Calculated properties

1. BaCdAsF (space group P4/nmm), +1.5% [001] uniaxial strain, lateral dimensions fixed: GW (G₀W₀@HSE06) theoretical lowest direct bandgap 1.995 eV
2. Sn2BiNbO6 (space group R3), +3% [11-20] uniaxial strain: rev-vdW-DF2 theoretical lowest direct bandgap 2.510 eV
3. Sb7O5F11 (space group C2), under 5 GPa pressure: evGW0@r²SCAN theoretical lowest direct bandgap 5.657 eV
4. Li3VO4 (space group P2/c): sX-LDA theoretical lowest direct bandgap 3.863 eV [experimental value: Li3VO4 (Pmn21): optical gap = 3.87 eV (single crystal, UV-visible transmission edge)]
5. BaAl2ZrO6 (space group R32), on the lattice of BaAl2TiO6: WC theoretical lowest direct bandgap 2.998 eV
6. Rb2Te5 (space group C2/m): HSE06 theoretical lowest direct bandgap 1.342 eV
7. CsLi3Ta4O12 (space group Im-3): HSE06 theoretical lowest direct bandgap 3.346 eV
8. C10H10Br2N2 (space group P-1), under 3 GPa pressure: HISS theoretical lowest direct bandgap 2.216 eV
9. MgZn7O8 (space group Cm): HSE06@PBE theoretical lowest direct bandgap 2.858 eV
10. Mo2SSe3 (space group Pmm2): HISS theoretical lowest direct bandgap 1.361 eV
11. Pb4Sn2S3Se3 (space group Cm): r2SCAN theoretical lowest direct bandgap 0.454 eV
12. AlH3 (space group R-3c): HSE06@PBE theoretical lowest direct bandgap 3.809 eV [experimental value: optical gap = 3.72 eV (powder, UV-vis diffuse reflectance absorption edge)]
13. Pb2Hf7O16 (space group R-3): DD-r²SCANH theoretical lowest direct bandgap 5.460 eV
14. YBiO2Se (space group Cmcm): M06-SX theoretical lowest direct bandgap 3.107 eV
15. antimony selenide bromide (space group P63mc): DD-r²SCANH theoretical lowest direct bandgap 1.641 eV
16. RaSb2O6 (space group P-31m): r²SCANh theoretical lowest direct bandgap 4.528 eV
17. B8 barium monoxide, (10-10) plane strained biaxially by -1%: DD-PBE0 theoretical lowest direct bandgap 4.279 eV [experimental value: unstrained BaO (NaCl type, Fm-3m): smallest direct gap = 3.98 eV (single crystal, 2 K, direct gap at X point)]
18. BaPd2S4 (space group P21/m): GW (G₀W₀@PBE) theoretical lowest direct bandgap 1.736 eV
19. C12H10P2Te2 (space group P1), under 4 GPa pressure: HSE06+D3(BJ) theoretical lowest direct bandgap 1.187 eV
20. TaVO5 (space group Pmc21), +1.5% biaxial strain in the (001) plane: HSE06 theoretical lowest direct bandgap 3.084 eV
21. CsSr2BiO5 (space group Immm), constrained to the RbSr2BiO5 lattice: GW (G₀W₀@r²SCAN) theoretical lowest direct bandgap 3.344 eV
22. MgBePbGeAs4 (space group C2): GW (G₀W₀@r²SCAN) (remark: doubtful) theoretical lowest direct bandgap 0.627 eV
23. Sr2LuSbO6 (space group C2/m): HSE06 theoretical lowest direct bandgap 5.561 eV, median optical transition energy E_med 10.88 eV
24. CdZnGeSe4 (space group I-4), biaxially strained by -4.5% in the (001) plane, cell otherwise fixed: PBEsol+D3 theoretical lowest direct bandgap 0.971 eV